First-principles data

According to rigid-ion Morse (force field), lithium calcium germanate (I-42m, no. 121) has a V/N of 11.0 Å^3/atom. Experimentally, it has a volume of 10.89 Å³/atom (diffraction).